Computed values

* Ta2Si (ditantalum silicide) in I4/mcm, +0.5% biaxial strain in the (001) plane: DFT-PBEsol lattice constant a 6.174 Å, lattice constant c 5.024 Å, density 13.53 g/cm³, mean distance to the nearest neighbour 2.591 Å, shortest distance from Si to its first shell of neighbours 2.512 Å, longest distance from Si to its first shell of neighbours 2.630 Å [experimental value: unstrained Ta2Si (Al2Cu type, I4/mcm): density 13.56 g/cm³; unstrained Ta2Si (tetragonal, I4/mcm): a = 6.157 Å]
* lithium tantalum niobium oxide (Li2TaNbO6) in Fm-3m: DFT-r2SCAN lattice constant a 7.865 Å, density 5.238 g/cm³, mean distance to the nearest neighbour 2.128 Å
* TaMoP2Cl2 in P-6m2, at 4 GPa: PBE+D3(BJ) lattice constant a 3.051 Å, lattice constant c 12.20 Å, density 6.917 g/cm³, mean distance to the nearest neighbour 2.472 Å, shortest distance from P to its first shell of neighbours 2.441 Å, longest distance from P to its first shell of neighbours 2.441 Å
* Li2Pd3Ni3 intermetallic in Pbam: DFT-PBE lattice constant a 5.426 Å, lattice constant b 13.91 Å, lattice constant c 2.685 Å
* Cd3In2SiO8 in Cm, -1% biaxial strain in the (100) plane: DFT-PBE lattice constant a 18.31 Å, lattice constant b 3.318 Å, lattice constant c 6.307 Å, density 6.309 g/cm³, mean distance to the nearest neighbour 2.015 Å, shortest distance from In to its first shell of neighbours 2.148 Å
* Ti4GeSi7 in C2, -1.5% uniaxial strain along [001]: DFT-PBEsol lattice constant a 4.806 Å, lattice constant b 8.232 Å, lattice constant c 8.403 Å, density 4.602 g/cm³, mean distance to the nearest neighbour 2.501 Å, shortest distance from Si to its first shell of neighbours 2.473 Å
* chromium tungsten nitride (CrWN2) in P-3m1: DFT-PBEsol (remark: doubtful) lattice constant a 2.772 Å, lattice constant c 5.389 Å, density 12.22 g/cm³, mean distance to the nearest neighbour 2.063 Å, shortest distance from W to its first shell of neighbours 2.154 Å, longest distance from W to its first shell of neighbours 2.154 Å
* magnesium zinc oxide (MgZn6O7) in Cm: DFT-PBE lattice constant a 10.84 Å, lattice constant b 3.276 Å, lattice constant c 9.791 Å, density 5.073 g/cm³, mean distance to the nearest neighbour 1.997 Å, β of the conventional cell 95.68 °
* rubidium zinc arsenide (RbZn4As3) in P4/mmm: DFT-PBEsol lattice constant a 4.123 Å, lattice constant c 10.27 Å, density 5.440 g/cm³, mean distance to the nearest neighbour 2.644 Å [experimental value: a = 4.171, c = 10.355 Å (200 K, diffraction)]
* vanadium manganese gallium germanide (V17MnGa2Ge4) in Pmm2: DFT-PBE lattice constant a 4.732 Å, lattice constant b 4.748 Å, lattice constant c 14.36 Å
* SiC (carborundum) in Pm: DFT-PBE lattice constant a 4.808 Å, lattice constant b 2.699 Å, lattice constant c 6.908 Å, density 3.153 g/cm³, mean distance to the nearest neighbour 1.751 Å, β of the conventional cell 109.5 ° [experimental value: SiC (4H, P63mc): density 3.22 g/cm³ (298 K, from lattice parameters)]
* copper gallium aluminum oxide (Cu2GaAlO4) in P2/m, at 10 GPa: DFT-PBE lattice constant a 4.999 Å, lattice constant b 2.877 Å, lattice constant c 5.927 Å, density 5.840 g/cm³, mean distance to the nearest neighbour 1.870 Å, shortest distance from O to its first shell of neighbours 1.846 Å
* Sn2RbPCl6 in P4/mmm: DFT-PBEsol lattice constant a 5.291 Å, lattice constant c 10.79 Å, density 3.115 g/cm³, mean distance to the nearest neighbour 2.870 Å, shortest distance from P to its first shell of neighbours 3.741 Å, longest distance from P to its first shell of neighbours 3.972 Å
* GaAlCo2Ag2O6 in Pmm2: DFT-PBE (remark: not the ground state) lattice constant a 3.354 Å, lattice constant b 3.845 Å, lattice constant c 10.88 Å, density 6.230 g/cm³, mean distance to the nearest neighbour 2.003 Å, shortest distance from Ga to its first shell of neighbours 1.901 Å
* NiCoGeSi in Pmm2, -2.25% uniaxial strain along [100]: DFT-PBEsol lattice constant a 2.864 Å, lattice constant b 3.418 Å, lattice constant c 14.41 Å, density 7.710 g/cm³, mean distance to the nearest neighbour 2.345 Å, shortest distance from Ge to its first shell of neighbours 2.379 Å
* SnSb (tin antimonide) in P6/mmm, at 3 GPa: DFT-r2SCAN lattice constant a 3.199 Å, lattice constant c 6.046 Å, density 7.453 g/cm³, mean distance to the nearest neighbour 3.023 Å, shortest distance from Sb to its first shell of neighbours 3.023 Å, longest distance from Sb to its first shell of neighbours 3.199 Å [experimental value: SnSb (phase not stated) at ambient pressure: density 6.94 g/cm³]
* BiBa2SbO6 in P4/mmm: DFT-PBEsol lattice constant a 4.298 Å, lattice constant c 8.564 Å, density 7.362 g/cm³, mean distance to the nearest neighbour 2.282 Å, shortest distance from Bi to its first shell of neighbours 2.149 Å, longest distance from Bi to its first shell of neighbours 2.272 Å
* Zn3MgS3Se in R3m: DFT-PBEsol lattice constant a 3.887 Å, lattice constant c 38.18 Å, density 3.945 g/cm³, mean distance to the nearest neighbour 2.352 Å, shortest distance from Se to its first shell of neighbours 2.411 Å, longest distance from Se to its first shell of neighbours 2.438 Å
* hafnium zirconium nitride (HfZr2N3) in Cmcm, -3% biaxial strain in the (001) plane: DFT-PBEsol lattice constant a 4.398 Å, lattice constant b 13.19 Å, lattice constant c 4.592 Å, density 10.05 g/cm³, mean distance to the nearest neighbour 2.184 Å, shortest distance from N to its first shell of neighbours 2.164 Å
* KH2PO3S in Cm, +3% biaxial strain in the (100) plane: DFT-PBEsol lattice constant a 6.328 Å, lattice constant b 6.442 Å, lattice constant c 6.085 Å, density 2.163 g/cm³, mean distance to the nearest neighbour 1.507 Å, shortest distance from K to its first shell of neighbours 2.846 Å [experimental value: KH2PO3S (Cm): a = 6.549, b = 6.317, c = 5.894 Å (293 K, X-ray diffraction, on the paper's own axes)]
* lanthanum bismuth oxide (LaBiO3) in R3c, +1% uniaxial strain along [0001]: DFT-PBEsol lattice constant a 6.221 Å, lattice constant c 14.97 Å, density 7.858 g/cm³, mean distance to the nearest neighbour 2.292 Å, shortest distance from La to its first shell of neighbours 2.369 Å, longest distance from La to its first shell of neighbours 2.487 Å
* Hf2Zr3O10 in R-3m: DFT-PBE lattice constant a 3.606 Å, lattice constant c 44.17 Å, density 7.918 g/cm³, mean distance to the nearest neighbour 2.200 Å, shortest distance from O to its first shell of neighbours 2.187 Å, longest distance from O to its first shell of neighbours 2.229 Å
* magnesium zinc chloride (MgZnCl4), two-dimensional structure: DFT-PBE lattice constant a 3.627 Å, lattice constant b 6.276 Å, mean distance to the nearest neighbour 2.496 Å, height between the outermost atoms 2.760 Å
* zirconium molybdenum carbide (Zr3MoC4) in C2/m, +4.5% uniaxial strain along [001]: DFT-PBEsol lattice constant a 10.65 Å, lattice constant b 3.208 Å, lattice constant c 5.847 Å, density 7.074 g/cm³, mean distance to the nearest neighbour 2.267 Å, shortest distance from C to its first shell of neighbours 2.229 Å
* GeSiN2O in Cm, -1% biaxial strain in the (001) plane: DFT-PBE lattice constant a 10.17 Å, lattice constant b 2.976 Å, lattice constant c 4.838 Å, density 3.690 g/cm³, mean distance to the nearest neighbour 1.709 Å, shortest distance from N to its first shell of neighbours 1.748 Å
* Nb4CN3 in P-3m1, -1.6% biaxial strain in the (11-20) plane: DFT-PBEsol lattice constant a 2.956 Å, lattice constant c 10.77 Å, density 8.564 g/cm³, mean distance to the nearest neighbour 2.155 Å, shortest distance from Nb to its first shell of neighbours 2.152 Å, longest distance from Nb to its first shell of neighbours 2.221 Å
* magnesium cadmium mercury selenide (MgCd2HgSe4) in Pmm2, -3% uniaxial strain along [010]: DFT-PBE lattice constant a 4.368 Å, lattice constant b 8.442 Å, lattice constant c 6.285 Å, density 5.485 g/cm³, mean distance to the nearest neighbour 2.633 Å, shortest distance from Hg to its first shell of neighbours 2.699 Å
* copper indium aluminum oxide (Cu2InAlO4) in P2/m, -1.6% biaxial strain in the (001) plane: DFT-PBE lattice constant a 5.387 Å, lattice constant b 3.054 Å, lattice constant c 6.070 Å, density 5.806 g/cm³, mean distance to the nearest neighbour 1.909 Å, shortest distance from O to its first shell of neighbours 1.858 Å
* nickel zinc titanium oxide (NiZnTi2O6) in R3: DFT-PBEsol lattice constant a 5.036 Å, lattice constant c 13.69 Å, density 5.231 g/cm³, mean distance to the nearest neighbour 1.903 Å
* rhombohedral tetraaluminium tricarbide in R-3m, +3% biaxial strain in the (0001) plane: DFT-PBE lattice constant a 3.454 Å, lattice constant c 24.91 Å, density 2.786 g/cm³, mean distance to the nearest neighbour 1.996 Å, shortest distance from Al to its first shell of neighbours 1.926 Å, longest distance from Al to its first shell of neighbours 2.148 Å [experimental value: unstrained Al4C3 (D7_1 type, R-3m): a = 3.33, c = 24.98 Å; unstrained Al4C3 (hexagonal, R-3m): density 2.95 g/cm³ (298 K)]
* potassium tantalum niobium oxide (K2TaNbO6) in P4/mmm, +1.2% uniaxial strain along [001]: DFT-PBE lattice constant a 4.018 Å, lattice constant c 8.148 Å, density 5.657 g/cm³, mean distance to the nearest neighbour 2.181 Å, shortest distance from Nb to its first shell of neighbours 2.009 Å, longest distance from Nb to its first shell of neighbours 2.038 Å
* NbAl12 intermetallic in Im-3: DFT-PBEsol lattice constant a 7.613 Å, density 3.137 g/cm³, mean distance to the nearest neighbour 2.754 Å